DFT results

derived from diffusion Monte Carlo on cohesion (with LDA's fixed nodes) and from the RPA on formation and cohesion (on r²SCAN's orbitals) run on SrS3 in No. 41 finished: RPA underbinding in the cohesive energy = 0.14 eV/atom
r²SCAN+U run on cubic SrVO3 in Pm-3m finished: cell volume per atom = 11.4 Å³ per atom; vs experiment: volume 11.33 Å³/atom (diffraction)
r2SCAN meta-GGA run on LiCaGe2 in Pnma, (102) surface finished: vacuum work function = 2.86 eV
r²SCAN+rVV10 run on Cu2SiS3 in No. 36, (010) surface plane finished: surface energy σ = 0.56 J m⁻²